{"formula": "BaMg₂(AsO₄)₂", "sg": "No. 148", "xc": "r2SCAN meta-GGA", "dω/dP of the highest-frequency phonon [cm-1/GPa]": 5.0, "mode Grüneisen parameter γ(ω_max)": 0.29, "lowest Grüneisen parameter among modes from 50 cm-1 upward": 0.1, "incompressibility [GPa]": 53}
{"formula": "Ag₄Au₄In", "sg": "No. 139", "xc": "r2SCAN meta-GGA", "dω/dP of the highest-frequency phonon [cm-1/GPa]": 3.5, "mode Grüneisen parameter γ(ω_max)": 2.90, "lowest Grüneisen parameter among modes from 50 cm-1 upward": 2.7, "incompressibility [GPa]": 117}
{"formula": "wurtzite MgSe", "sg": "P63mc", "observed": "MgSe (Fm-3m): bulk modulus = 62.8 GPa (powder, energy-dispersive X-ray diffraction under pressure)", "xc": "r2SCAN+rVV10", "dω/dP of the highest-frequency phonon [cm-1/GPa]": 7.2, "mode Grüneisen parameter γ(ω_max)": 1.22, "lowest Grüneisen parameter among modes from 50 cm-1 upward": -1.6, "incompressibility [GPa]": 51}
{"formula": "Hg₄TeSe₂S", "sg": "No. 121", "xc": "r2SCAN+rVV10", "dω/dP of the highest-frequency phonon [cm-1/GPa]": 9.3, "mode Grüneisen parameter γ(ω_max)": 2.00, "lowest Grüneisen parameter among modes from 50 cm-1 upward": 1.2, "incompressibility [GPa]": 53}
{"formula": "δ-FeAl₃Si₂", "sg": "No. 60", "xc": "r2SCAN meta-GGA", "dω/dP of the highest-frequency phonon [cm-1/GPa]": 5.1, "mode Grüneisen parameter γ(ω_max)": 1.31, "lowest Grüneisen parameter among modes from 50 cm-1 upward": 0.5, "incompressibility [GPa]": 125}
{"formula": "CdZn₃Se₄", "sg": "No. 115", "xc": "r2SCAN+rVV10", "dω/dP of the highest-frequency phonon [cm-1/GPa]": 4.2, "mode Grüneisen parameter γ(ω_max)": 1.16, "lowest Grüneisen parameter among modes from 50 cm-1 upward": -1.1, "incompressibility [GPa]": 64}
{"formula": "Cu₂SiSe₃", "sg": "No. 9", "xc": "r2SCAN meta-GGA", "dω/dP of the highest-frequency phonon [cm-1/GPa]": 6.1, "mode Grüneisen parameter γ(ω_max)": 1.03, "lowest Grüneisen parameter among modes from 50 cm-1 upward": -1.0, "incompressibility [GPa]": 72}
{"formula": "Ga7BN8", "sg": "Cm", "xc": "r2SCAN meta-GGA", "dω/dP of the highest-frequency phonon [cm-1/GPa]": 3.9, "mode Grüneisen parameter γ(ω_max)": 1.06, "lowest Grüneisen parameter among modes from 50 cm-1 upward": -0.3, "incompressibility [GPa]": 209}
{"formula": "BN", "sg": "No. 42", "observed": "BN (cubic, F-43m): bulk modulus = 370 GPa", "xc": "r2SCAN+rVV10", "dω/dP of the highest-frequency phonon [cm-1/GPa]": 4.8, "mode Grüneisen parameter γ(ω_max)": 0.12, "lowest Grüneisen parameter among modes from 50 cm-1 upward": -0.23, "incompressibility [GPa]": 35}
{"formula": "NdB₄", "sg": "No. 127", "xc": "r2SCAN meta-GGA", "dω/dP of the highest-frequency phonon [cm-1/GPa]": 8.5, "mode Grüneisen parameter γ(ω_max)": 1.36, "lowest Grüneisen parameter among modes from 50 cm-1 upward": 0.47, "incompressibility [GPa]": 180}
{"formula": "V₂O₃", "sg": "No. 45", "observed": "V2O3 (karelianite, R-3c): bulk modulus = 175 GPa (isothermal, high-pressure XRD)", "xc": "r2SCAN+U", "dω/dP of the highest-frequency phonon [cm-1/GPa]": 4.0, "mode Grüneisen parameter γ(ω_max)": 1.26, "lowest Grüneisen parameter among modes from 50 cm-1 upward": -1.3, "incompressibility [GPa]": 213}
{"formula": "HfMnSi", "sg": "Pnma", "xc": "r2SCAN meta-GGA", "dω/dP of the highest-frequency phonon [cm-1/GPa]": 4.2, "mode Grüneisen parameter γ(ω_max)": 1.48, "lowest Grüneisen parameter among modes from 50 cm-1 upward": 0.5, "incompressibility [GPa]": 137}
{"formula": "hexagonal Laves phase MoBe₂", "xc": "r2SCAN meta-GGA", "dω/dP of the highest-frequency phonon [cm-1/GPa]": 4.2, "mode Grüneisen parameter γ(ω_max)": 1.24, "lowest Grüneisen parameter among modes from 50 cm-1 upward": 0.9, "incompressibility [GPa]": 205}
{"formula": "β-AgVO₃", "sg": "No. 8", "xc": "r2SCAN meta-GGA", "dω/dP of the highest-frequency phonon [cm-1/GPa]": 0.3, "mode Grüneisen parameter γ(ω_max)": 0.03, "lowest Grüneisen parameter among modes from 50 cm-1 upward": -0.12, "incompressibility [GPa]": 77}
{"formula": "MgFeIrO6", "sg": "P-31c", "xc": "r2SCAN+U", "dω/dP of the highest-frequency phonon [cm-1/GPa]": 3.5, "mode Grüneisen parameter γ(ω_max)": 0.78, "lowest Grüneisen parameter among modes from 50 cm-1 upward": 0.08, "incompressibility [GPa]": 167}
{"formula": "WMoS₄", "sg": "No. 164", "xc": "r2SCAN+rVV10", "dω/dP of the highest-frequency phonon [cm-1/GPa]": 2.9, "mode Grüneisen parameter γ(ω_max)": 0.25, "lowest Grüneisen parameter among modes from 50 cm-1 upward": 0.19, "incompressibility [GPa]": 41}
{"formula": "Zr₄Rh₂N", "sg": "No. 227", "xc": "r2SCAN meta-GGA", "dω/dP of the highest-frequency phonon [cm-1/GPa]": 4.8, "mode Grüneisen parameter γ(ω_max)": 1.76, "lowest Grüneisen parameter among modes from 50 cm-1 upward": -0.7, "incompressibility [GPa]": 175}
{"formula": "CsCoF₃", "sg": "No. 12", "xc": "r2SCAN+U", "dω/dP of the highest-frequency phonon [cm-1/GPa]": 15.1, "mode Grüneisen parameter γ(ω_max)": 1.53, "lowest Grüneisen parameter among modes from 50 cm-1 upward": 0.05, "incompressibility [GPa]": 48}
{"formula": "Co3Sn2S2", "sg": "R-3m", "xc": "r2SCAN meta-GGA", "dω/dP of the highest-frequency phonon [cm-1/GPa]": 4.1, "mode Grüneisen parameter γ(ω_max)": 1.09, "lowest Grüneisen parameter among modes from 50 cm-1 upward": 0.6, "incompressibility [GPa]": 112}
{"formula": "SrB₂S₄", "sg": "No. 14", "xc": "r2SCAN meta-GGA", "dω/dP of the highest-frequency phonon [cm-1/GPa]": 7.2, "mode Grüneisen parameter γ(ω_max)": 0.45, "lowest Grüneisen parameter among modes from 50 cm-1 upward": 0.09, "incompressibility [GPa]": 49}
{"formula": "YbZn₂P₂", "sg": "No. 164", "xc": "r2SCAN meta-GGA", "dω/dP of the highest-frequency phonon [cm-1/GPa]": 4.5, "mode Grüneisen parameter γ(ω_max)": 1.17, "lowest Grüneisen parameter among modes from 50 cm-1 upward": 1.0, "incompressibility [GPa]": 78}
{"formula": "SnSe2", "sg": "Fd-3m", "xc": "r2SCAN+rVV10", "dω/dP of the highest-frequency phonon [cm-1/GPa]": 4.0, "mode Grüneisen parameter γ(ω_max)": 0.68, "lowest Grüneisen parameter among modes from 50 cm-1 upward": 0.3, "incompressibility [GPa]": 40}
{"formula": "Co₃Ni", "sg": "No. 194", "xc": "r2SCAN meta-GGA", "dω/dP of the highest-frequency phonon [cm-1/GPa]": 2.9, "mode Grüneisen parameter γ(ω_max)": 2.26, "lowest Grüneisen parameter among modes from 50 cm-1 upward": 1.5, "incompressibility [GPa]": 229}
{"formula": "Na₂PtSe₂", "sg": "No. 36", "xc": "r2SCAN meta-GGA", "dω/dP of the highest-frequency phonon [cm-1/GPa]": 8.6, "mode Grüneisen parameter γ(ω_max)": 1.32, "lowest Grüneisen parameter among modes from 50 cm-1 upward": 0.62, "incompressibility [GPa]": 35}
{"formula": "Sr2TiSnO6", "sg": "C2/m", "xc": "r2SCAN meta-GGA", "dω/dP of the highest-frequency phonon [cm-1/GPa]": 6.6, "mode Grüneisen parameter γ(ω_max)": 1.44, "lowest Grüneisen parameter among modes from 50 cm-1 upward": 0.72, "incompressibility [GPa]": 174}
{"formula": "LaCu", "sg": "No. 62", "xc": "r2SCAN meta-GGA", "dω/dP of the highest-frequency phonon [cm-1/GPa]": 8.1, "mode Grüneisen parameter γ(ω_max)": 2.70, "lowest Grüneisen parameter among modes from 50 cm-1 upward": -0.2, "incompressibility [GPa]": 52}
{"formula": "NdScGe", "sg": "I4/mmm", "xc": "r2SCAN meta-GGA", "dω/dP of the highest-frequency phonon [cm-1/GPa]": 3.5, "mode Grüneisen parameter γ(ω_max)": 0.99, "lowest Grüneisen parameter among modes from 50 cm-1 upward": 0.8, "incompressibility [GPa]": 71}
{"formula": "Cu₂Al₂SeS₃", "sg": "No. 5", "xc": "r2SCAN meta-GGA", "dω/dP of the highest-frequency phonon [cm-1/GPa]": 7.5, "mode Grüneisen parameter γ(ω_max)": 1.45, "lowest Grüneisen parameter among modes from 50 cm-1 upward": -0.5, "incompressibility [GPa]": 84}
{"formula": "CrWO₄", "sg": "No. 65", "xc": "r2SCAN+U", "dω/dP of the highest-frequency phonon [cm-1/GPa]": 4.7, "mode Grüneisen parameter γ(ω_max)": 1.38, "lowest Grüneisen parameter among modes from 50 cm-1 upward": -3.6, "incompressibility [GPa]": 242}
{"formula": "ScGe", "sg": "No. 63", "xc": "r2SCAN meta-GGA", "dω/dP of the highest-frequency phonon [cm-1/GPa]": 4.4, "mode Grüneisen parameter γ(ω_max)": 1.59, "lowest Grüneisen parameter among modes from 50 cm-1 upward": 1.29, "incompressibility [GPa]": 97}
{"formula": "monazite-type BiPO₄", "observed": "bulk modulus = 101 GPa (monazite-type monoclinic (phase II), 300 K, high-pressure powder XRD)", "xc": "r2SCAN meta-GGA", "dω/dP of the highest-frequency phonon [cm-1/GPa]": 3.9, "mode Grüneisen parameter γ(ω_max)": 0.38, "incompressibility [GPa]": 105}
{"formula": "La2TeO6", "sg": "P212121", "xc": "r2SCAN meta-GGA", "dω/dP of the highest-frequency phonon [cm-1/GPa]": 6.0, "mode Grüneisen parameter γ(ω_max)": 0.95, "lowest Grüneisen parameter among modes from 50 cm-1 upward": -0.7, "incompressibility [GPa]": 115}